DFT results

compound; symmetry; case; functional; result; measured
CdUO4; R-3m; -; PBEsol, harmonic; "lowest Γ-point optical phonon frequency (PBEsol, negative if imaginary) 90 cm⁻¹; PBEsol wavenumber of the highest mode at q = 0 with no LO-TO correction 643 cm⁻¹; lowest phonon frequency at cell-doubling q-points (PBEsol, negative if imaginary) 53 cm⁻¹; most negative phonon frequency (PBEsol, 0 if no imaginary modes) 0 cm⁻¹; maximum phonon frequency (PBEsol) 692 cm⁻¹; ⟨ωph⟩ from PBEsol 296 cm⁻¹"; -
PdH (palladium hydride); P3m1; -; PBEsol, harmonic; "lowest Γ-point optical phonon frequency (PBEsol, negative if imaginary) 53 cm⁻¹; PBEsol wavenumber of the highest mode at q = 0 with no LO-TO correction 1207 cm⁻¹; lowest phonon frequency at cell-doubling q-points (PBEsol, negative if imaginary) 32 cm⁻¹; most negative phonon frequency (PBEsol, 0 if no imaginary modes) 0 cm⁻¹; maximum phonon frequency (PBEsol) 1207 cm⁻¹; ⟨ωph⟩ from PBEsol 445 cm⁻¹"; -
Pd₂Be; I4/mmm; element: Be; PBEsol, harmonic; "lowest Γ-point optical phonon frequency (PBEsol, negative if imaginary) 109 cm⁻¹; PBEsol wavenumber of the highest mode at q = 0 with no LO-TO correction 442 cm⁻¹; lowest phonon frequency at cell-doubling q-points (PBEsol, negative if imaginary) 73 cm⁻¹; most negative phonon frequency (PBEsol, 0 if no imaginary modes) 0 cm⁻¹; maximum phonon frequency (PBEsol) 447 cm⁻¹; ⟨ωph⟩ from PBEsol 233 cm⁻¹"; -
TlAcTe₂; R-3m; -; PBEsol, harmonic; "lowest Γ-point optical phonon frequency (PBEsol, negative if imaginary) 42 cm⁻¹; PBEsol wavenumber of the highest mode at q = 0 with no LO-TO correction 113 cm⁻¹; lowest phonon frequency at cell-doubling q-points (PBEsol, negative if imaginary) 28 cm⁻¹; most negative phonon frequency (PBEsol, 0 if no imaginary modes) 0 cm⁻¹; maximum phonon frequency (PBEsol) 133 cm⁻¹; ⟨ωph⟩ from PBEsol 71 cm⁻¹"; -
CH₂N₂; Fdd2; -; PBEsol, harmonic; "lowest Γ-point optical phonon frequency (PBEsol, negative if imaginary) 357 cm⁻¹; PBEsol wavenumber of the highest mode at q = 0 with no LO-TO correction 3226 cm⁻¹; lowest phonon frequency at cell-doubling q-points (PBEsol, negative if imaginary) 197 cm⁻¹; most negative phonon frequency (PBEsol, 0 if no imaginary modes) 0 cm⁻¹; maximum phonon frequency (PBEsol) 3273 cm⁻¹; ⟨ωph⟩ from PBEsol 1164 cm⁻¹"; -
HgIn; R-3m; -; PBEsol, harmonic; "lowest Γ-point optical phonon frequency (PBEsol, negative if imaginary) 66 cm⁻¹; PBEsol wavenumber of the highest mode at q = 0 with no LO-TO correction 129 cm⁻¹; lowest phonon frequency at cell-doubling q-points (PBEsol, negative if imaginary) -1 cm⁻¹; maximum phonon frequency (PBEsol) 129 cm⁻¹"; -
Ti₂WGe₂; P4/mbm; element: Ge; PBEsol, harmonic; "lowest Γ-point optical phonon frequency (PBEsol, negative if imaginary) 88 cm⁻¹; PBEsol wavenumber of the highest mode at q = 0 with no LO-TO correction 345 cm⁻¹; lowest phonon frequency at cell-doubling q-points (PBEsol, negative if imaginary) 78 cm⁻¹; most negative phonon frequency (PBEsol, 0 if no imaginary modes) 0 cm⁻¹; maximum phonon frequency (PBEsol) 355 cm⁻¹; ⟨ωph⟩ from PBEsol 208 cm⁻¹"; -
Li₂NiRu₃Si₂; P-4m2; -; PBEsol, harmonic; "lowest Γ-point optical phonon frequency (PBEsol, negative if imaginary) 117 cm⁻¹; PBEsol wavenumber of the highest mode at q = 0 with no LO-TO correction 550 cm⁻¹; lowest phonon frequency at cell-doubling q-points (PBEsol, negative if imaginary) 86 cm⁻¹; most negative phonon frequency (PBEsol, 0 if no imaginary modes) 0 cm⁻¹; maximum phonon frequency (PBEsol) 551 cm⁻¹; ⟨ωph⟩ from PBEsol 287 cm⁻¹"; -
ScTaGeH; I4/mmm; -; PBEsol, harmonic; "lowest Γ-point optical phonon frequency (PBEsol, negative if imaginary) 127 cm⁻¹; PBEsol wavenumber of the highest mode at q = 0 with no LO-TO correction 875 cm⁻¹; lowest phonon frequency at cell-doubling q-points (PBEsol, negative if imaginary) -33 cm⁻¹; most negative phonon frequency (PBEsol, 0 if no imaginary modes) -33 cm⁻¹; maximum phonon frequency (PBEsol) 885 cm⁻¹"; -
Pb2PoSe; R-3m; -; PBEsol, harmonic; "lowest Γ-point optical phonon frequency (PBEsol, negative if imaginary) 37 cm⁻¹; PBEsol wavenumber of the highest mode at q = 0 with no LO-TO correction 109 cm⁻¹; lowest phonon frequency at cell-doubling q-points (PBEsol, negative if imaginary) 23 cm⁻¹; most negative phonon frequency (PBEsol, 0 if no imaginary modes) 0 cm⁻¹; maximum phonon frequency (PBEsol) 135 cm⁻¹; ⟨ωph⟩ from PBEsol 69 cm⁻¹"; -
CsRb3AuSb; Cmcm; element: Cs; PBEsol, harmonic; "lowest Γ-point optical phonon frequency (PBEsol, negative if imaginary) 17 cm⁻¹; PBEsol wavenumber of the highest mode at q = 0 with no LO-TO correction 100 cm⁻¹; lowest phonon frequency at cell-doubling q-points (PBEsol, negative if imaginary) -7 cm⁻¹; maximum phonon frequency (PBEsol) 108 cm⁻¹"; -
Rh₂HgTe; P-6m2; element: Te; PBEsol, harmonic; "lowest Γ-point optical phonon frequency (PBEsol, negative if imaginary) 112 cm⁻¹; PBEsol wavenumber of the highest mode at q = 0 with no LO-TO correction 222 cm⁻¹; lowest phonon frequency at cell-doubling q-points (PBEsol, negative if imaginary) -21 cm⁻¹; most negative phonon frequency (PBEsol, 0 if no imaginary modes) -21 cm⁻¹; maximum phonon frequency (PBEsol) 237 cm⁻¹"; -
Hf₂PdGe₂; I4/mmm; element: Ge; PBEsol, harmonic; "lowest Γ-point optical phonon frequency (PBEsol, negative if imaginary) 69 cm⁻¹; PBEsol wavenumber of the highest mode at q = 0 with no LO-TO correction 276 cm⁻¹; lowest phonon frequency at cell-doubling q-points (PBEsol, negative if imaginary) 27 cm⁻¹; most negative phonon frequency (PBEsol, 0 if no imaginary modes) 0 cm⁻¹; maximum phonon frequency (PBEsol) 306 cm⁻¹; ⟨ωph⟩ from PBEsol 129 cm⁻¹"; -
RbZrCl5; C2/m; -; PBEsol, harmonic; "lowest Γ-point optical phonon frequency (PBEsol, negative if imaginary) 22 cm⁻¹; PBEsol wavenumber of the highest mode at q = 0 with no LO-TO correction 328 cm⁻¹; lowest phonon frequency at cell-doubling q-points (PBEsol, negative if imaginary) -13 cm⁻¹; most negative phonon frequency (PBEsol, 0 if no imaginary modes) -13 cm⁻¹; maximum phonon frequency (PBEsol) 378 cm⁻¹"; -
half-Heusler zirconium nickel tin; -; element: Sn; PBEsol, harmonic; "lowest Γ-point optical phonon frequency (PBEsol, negative if imaginary) 199 cm⁻¹; PBEsol wavenumber of the highest mode at q = 0 with no LO-TO correction 231 cm⁻¹; lowest phonon frequency at cell-doubling q-points (PBEsol, negative if imaginary) 99 cm⁻¹; most negative phonon frequency (PBEsol, 0 if no imaginary modes) 0 cm⁻¹; maximum phonon frequency (PBEsol) 257 cm⁻¹; ⟨ωph⟩ from PBEsol 177 cm⁻¹"; -
chalcopyrite CdGeAs2; I-42d; -; PBEsol, harmonic; "lowest Γ-point optical phonon frequency (PBEsol, negative if imaginary) 41 cm⁻¹; PBEsol wavenumber of the highest mode at q = 0 with no LO-TO correction 259 cm⁻¹; lowest phonon frequency at cell-doubling q-points (PBEsol, negative if imaginary) 37 cm⁻¹; most negative phonon frequency (PBEsol, 0 if no imaginary modes) 0 cm⁻¹; top of the phonon spectrum calculated with PBEsol 265 cm⁻¹; ⟨ωph⟩ from PBEsol 155 cm⁻¹"; highest zone-centre phonon 273.7 cm⁻¹ (room-temperature micro-Raman)